Computed values

Task: estimate the GGA-PBE result for Zn incorporated on the Cu sublattice in RbCuTe [P4/nmm, no. 129] (doped at 1 in 8, biaxially strained by +1% in the (001) plane).
Answer: lattice constant a 4.769 Å, lattice constant c 8.085 Å, mean distance from the doped site to its 4 nearest neighbours 2.802 Å and change in volume per atom 0.207 %

Q: What does PBE+SOC give for the germanium telluride(100) surface [Pnma, no. 62] (film 6.0 angstroms in thickness) (remark: doubtful: it includes the strain energy of another functional's geometry)?
A: The surface energy is 0.1 J/m2.

Task: estimate the GGA-PBE result for the HfZrN2(010) surface [C2/m, no. 12] (film 8.1 angstroms in thickness).
Answer: density of states within about 0.2 eV of the Fermi level 0.581 states/eV per atom

Task: estimate the PBE+D3(BJ) result for Zn substituting for Al (site 4 of 4) in Al4TeSeS2 [P3m1] (25% Zn).
Answer: lattice constant a 3.780 Å, lattice constant c 15.54 Å, mean distance from the doped site to its 4 nearest neighbours 2.335 Å and change in volume per atom -1.216 %

Task: estimate the PBE0@PBE result for Mg9ZnCd2O12 [C2/m, no. 12].
Answer: calculated band gap 4.7 eV

Q: What does EAM (force field) give for the (100) surface of ZrTa2 [I4/mmm] (6.7 Å film)?
A: The surface energy is 2.1 J/m2.

Q: What does GGA-PBE give for the Ga2NAs(11-20) surface [R3m, no. 160] (film 3.6 angstroms in thickness)?
A: The ionization potential is 5.3 eV.

Task: estimate the PBE+D3(BJ) result for tantalum disulfide [R-3m, no. 166].
Answer: volume 19 Å³/atom
In the lab, TaS2 (Fmm2) shows a volume of 35.06 Å³/atom (diffraction).

Task: estimate the r2SCAN+rVV10 result for the scandium(III) sulfide(010) surface [C2/m, no. 12] (film 16.4 angstroms in thickness) (remark: doubtful: it includes the strain energy of another functional's geometry).
Answer: surface energy 0.7 J/m2

Q: What does rev-vdW-DF2 give for α-MoCl3 [C2/m]?
A: The lattice constant a is 6.089 Å, the lattice constant b is 9.620 Å, the lattice constant c is 6.306 Å, the density is 3.802 g/cm³, the mean distance to the nearest neighbour is 2.401 Å and the β of the conventional cell is 106.9 °.
In experiments on it, a = 6.112, b = 9.782, c = 6.315 Å (300 K, powder X-ray diffraction, on the paper's own axes) and the density is 3.74 g/cm³ (α).

Q: What does GGA-PBE give for CdGeFe4O8 [F-43m, no. 216]?
A: The density is 5.500 g/cm³, the mean distance to the nearest neighbour is 1.960 Å, the lattice constant a is 8.652 Å, the mean distance from Ge to its 4 nearest neighbours is 1.844 Å and the mean distance from Cd to its 4 nearest neighbours is 2.112 Å.

Task: estimate the LDA result for a sheet of BiInSb2Te6 [Cm, no. 8] (thickness 1 layer).
Answer: calculated band gap 0.3 eV

Q: What does rSCAN give for the Ga5P2As3(100) surface [Imm2, no. 44] (film 7.9 angstroms in thickness)?
A: The electron affinity is 4.0 eV.

Task: estimate the r²SCAN result for the (10-10) surface of TaN [P63/mmc] (10.1 Å film).
Answer: density of states within about 0.2 eV of the Fermi level 0.266 states/eV per atom

Q: What does GGA-PBE give for the hcp copper(0001) surface [P63/mmc, no. 194] (film 12.6 angstroms in thickness)?
A: The surface energy is 1.3 J/m2.
Experiment gives Cu (Fm-3m) a mean surface energy of 1.65 J/m² (solid-vapor).

Task: estimate the GGA-PBE result for Pb2TiSnO6 [Fm-3m, no. 225].
Answer: volume 13 Å³/atom

Task: estimate the HSE06@PBE result for In2TeSe [R3m, no. 160].
Answer: calculated band gap 0.6 eV

Q: What does PW91 give for the CsCl-type HfOs(110) surface (film 9.1 angstroms in thickness) (remark: doubtful: it includes the strain energy of another functional's geometry)?
A: The surface energy is 2.5 J/m2.

Task: estimate the GGA-PBE result for MoW2O9 [Cmmm, no. 65].
Answer: density 5.508 g/cm³, mean distance to the nearest neighbour 1.912 Å, lattice constant a 7.444 Å, lattice constant b 12.87 Å, lattice constant c 3.823 Å and mean distance from W to its 6 nearest neighbours 1.914 Å

Q: What does HSE06@PBE give for a sheet of Bi2BrCl5 (remark: doubtful)?
A: The electron affinity is 3.9 eV.

Q: What does WC give for the LiSi2N3(110) surface [Cmc21, no. 36] (film 9.2 angstroms in thickness)?
A: The ionization potential is 5.4 eV.

Task: estimate the PET-OMAD-S (machine-learned potential) result for Sn incorporated on the Al sublattice (10-fold site) in RuCuAl4 [R-3m, no. 166] (1 out of 16).
Answer: substitution energy 0.2 eV

Q: What does LDA give for the TiMo3CN(100) surface [Imm2, no. 44] (film 6.4 angstroms in thickness)?
A: The work function is 4.4 eV.

Q: What does r2SCAN+D3(BJ) give for a neutral Cd-on-Zn antisite (site 1 of 2) in Mg3CdZn2O6 [P3m1] (36-atom cell)?
A: The calculated widest gap near the Fermi level is 1.263 eV and the calculated gap between filled and empty levels is 1.263 eV.